DFT results

Crystal, Space group, System, Method, Remark, Result, observed
rock-salt ScN, Fm-3m, "(001) surface, 6.7 Å film", GGA-PBEsol, doubtful: the gap is so narrow that the bands may be crossed or inverted, theoretical band gap Eg 0.06 eV, "bulk ScN (rock salt, Fm-3m): band gap = 1.2 eV (ARPES)"
zirconium(IV) silicate, C2, -, GGA-PBE, -, E_f -2.98 eV per atom, "ZrSiO4 (zircon, I41/amd): formation enthalpy = -2023.8 kJ/mol (298 K)"